Formula & Space group & Case & measured & Method & Result \\
\hline
monoclinic AgNiCo$_3$O$_8$ & C2/m, monoclinic & - & - & r2SCAN+U & K$_0$ 95 GPa \\
Ba2InO & Cmcm & - & - & Meep, on r2SCAN+rVV10 & dense L/S contrast of the mask 97.2 %; best focus (BF) difference between two pitches on the photomask 11.0 nm \\
rhombohedral HgHfS$_2$ & R$\bar{3}$m, rhombohedral & - & - & r2SCAN+D4 & K$_0$ 26 GPa \\
monoclinic Ba$_3$MoO$_6$ & P2$_1$/c, monoclinic & - & - & r2SCAN+U, of the electrons alone, at long wavelengths & n$_{max}$ − n$_{min}$ 0.022; refractive index n 2.104 \\
orthorhombic Y$_7$Ru$_2$Te$_2$ & Imm2, orthorhombic & (010) surface & - & DFT-r2SCAN & surface energy per unit area 0.77 J/m2 \\
rhombohedral Sb$_2$TeSe$_2$ & R3m, rhombohedral & temperature: 300 & - & Boltzmann equation in PET-MAD, on a structure that the potential relaxed and DFT didn't & mean relative phonon linewidth at room temperature (BTE, machine-learning potential) 13.34 % \\
CuNbO3 & C2/m & - & volume = 13.54 Å³/atom (diffraction) & DFT-r2SCAN & mean atomic volume 13.8 Å3/atom \\
Cd2Sn3O8 & P4332 & - & - & DFT-r2SCAN & K$_0$ 116 GPa \\